Calculated properties

We ran PBE on TaWC2 (space group R-3m) (+0.8% uniaxial strain along [1-100]) and found that its volume is 10.8 Å³ per atom.
When NbMoCN (space group P3m1, #156) (-1.2% biaxial strain in the (0001) plane) is calculated with AM05, the calculated band gap is 0.00 eV.
We ran PBE on zirconium germanate (ZrGeO$_{4}$) (space group Pmn2$_{1}$, #31) and found that its calculated band gap is 1.80 eV.
When Li2Ca2Mg2O5 (space group P-3m1) is calculated with MACE-MPA-0 (machine-learned potential), the bulk modulus is 118 GPa.
We ran PBE on half-Heusler MgNiBi and found that its calculated band gap is 0.00 eV.
When Sr$_{2}$SO$_{5}$ (space group C2/m, #12) is calculated with r²SCAN, the density is 3.872 g/cm³, the mean distance to the nearest neighbour is 1.784 Å, the lattice constant a is 13.25 Å, the lattice constant b is 5.672 Å, the lattice constant c is 7.156 Å and the β of the conventional cell is 113.6 °.
When InGaAlSb3 (space group P3m1) is calculated with PET-MAD-S 1.6 (machine-learned potential), the shear modulus (Hill average) is 24.23 GPa, the Young's modulus (Hill average) is 61.89 GPa, the elastic constant C11 is 82.08 GPa, the elastic constant C12 is 29.73 GPa, the elastic constant C13 is 25.35 GPa and the elastic constant C33 is 91.73 GPa.
We ran LDA+SOC on Bi<sub>2</sub>SnMg (space group R3m, rhombohedral) (remark: doubtful: it includes the strain energy of another functional's geometry) and found that its formation energy is 0.01 eV per atom.
We ran PBEsol on Li5SbO5 (space group C2/m) (+3% uniaxial strain along [001]) and found that its static dielectric constant is 13.7.
Measurements on Ti2O3 (Pnma) find a = 7.824, b = 2.85, c = 8.121 Å (powder, synchrotron X-ray diffraction, on the paper's own axes). Measurements on Ti2O3 (corundum, R-3c) find a density of 4486 kg/m³ (calculated density). We ran PBE on Th2S3-type Ti2O3 (space group Pnma) and found that its lattice constant a is 7.876 Å, its lattice constant b is 2.851 Å, its lattice constant c is 8.192 Å, its density is 5.189 g/cm³, its mean distance to the nearest neighbour is 2.051 Å and its shortest distance from Ti to another atom is 1.999 Å.
We ran r²SCAN on HfTiTa$_{2}$O$_{8}$ (space group C222, #21) and found that its largest spin moment on one atom is 0.755 μB.
Measurements on SnSSe (P-3m1) find a = 3.708 Å (hexagonal, single crystal, first of two samples). When SnSSe (space group P$\bar{3}$m1, #164) is calculated with PBE+D3(BJ), the lattice constant a is 3.749 Å, the lattice constant c is 11.79 Å, the density is 5.319 g/cm³ and the mean distance to the nearest neighbour is 2.653 Å.
We ran PBE on KBiZr$_{2}$O$_{6}$ (space group Pmm2, #25) and found that its lattice constant a is 4.144 Å, its lattice constant b is 8.415 Å, its lattice constant c is 4.252 Å, its density is 5.897 g/cm³ and its mean distance to the nearest neighbour is 2.157 Å.
We ran MACE-MPA-0 (machine-learned potential) on hafnium titanate (HfTiO$_{4}$) (space group P$\bar{4}$m2, #115) and found that its volume is 10.7 Å³ per atom.
When Sc$_{4}$GaN$_{5}$ (space group Immm, #71) is calculated with HSE03, the calculated smallest direct gap is 1.716 eV.
When Fe$_{2}$BSb (space group P2$_{1}$, #4) (+1.5% biaxial strain in the (001) plane) is calculated with PBE, the lattice constant a is 4.138 Å, the lattice constant b is 5.100 Å, the lattice constant c is 5.380 Å, the density is 7.168 g/cm³, the mean distance to the nearest neighbour is 2.169 Å and the shortest distance from Fe to its first shell of neighbours is 1.976 Å.
Measurements on unstrained Ni2Si (Pnma) find a volume of 10.92 Å³/atom (diffraction). When delta-dinickel silicide (+1% uniaxial strain along [100]) is calculated with PET-OMat-S (machine-learned potential), the volume is 11.0 Å³ per atom.
Experiment gives unstrained LiInO2 (I41/amd) a = 4.312, c = 9.342 Å (single crystal, diffraction). When α-LiFeO2-type lithium indium oxide (-1.2% biaxial strain in the (001) plane) is calculated with PBE, the lattice constant a is 4.322 Å, the lattice constant c is 9.747 Å, the density is 5.608 g/cm³, the mean distance to the nearest neighbour is 2.171 Å, the shortest distance from Li to its first shell of neighbours is 2.171 Å and the longest distance from Li to its first shell of neighbours is 2.171 Å.
We ran EAM (force field) on PtPb4 (space group P4/nbm) (-1.5% biaxial strain in the (100) plane) and found that its energy relative to the unstrained cell is 1.095 meV/atom and its mean in-plane stress, positive in tension is -0.386 GPa.
When LiFe$_{2}$Ni$_{3}$O$_{8}$ (space group R3m, #160) is calculated with PBE+U, the formation energy is -1.38 eV per atom.
When Zr$_{3}$Al$_{3}$C$_{5}$ (space group P6$_{3}$/mmc, #194) is calculated with PBEsol, the formation energy is -0.61 eV per atom.
We ran r²SCAN on GaAl$_{3}$O$_{6}$ (space group R$\bar{3}$, #148) and found that its static dielectric constant is 9.8.
When W$_{4}$SeTe$_{7}$ (space group P3m1, #156) is calculated with PBE, the calculated smallest direct gap is 0.657 eV.
We ran PBEsol on CdBe$_{4}$SSe$_{4}$ (space group Imm2, #44) and found that its lattice constant a is 3.669 Å, its lattice constant b is 3.695 Å, its lattice constant c is 26.87 Å, its density is 4.526 g/cm³ and its mean distance to the nearest neighbour is 2.236 Å.